| formula | space group | method | volume [Å³ per atom] | measured |
|---|---|---|---|---|
| TiO2 | P42/nmc | PBE | 10.2 | TiO2 (P42/mnm): volume = 10.41 Å³/atom (diffraction) |
| CoAuSn₈ | #21 | SevenNet-0 (machine-learned potential) | 24.6 | - |
| BaSi | #63 | PET-OMat-S (machine-learned potential) | 32.0 | volume = 30.97 Å³/atom (diffraction) |
| Mg₂TiGeO₆ | #146 | LAK | 10.1 | - |